Calculated properties

According to DFT-PBEsol, CuZn [R-3m] has a cell volume per atom of 12.4 Å³ per atom. Measurements on CuZn (Pm-3m) find a volume of 12.77 Å³/atom (diffraction).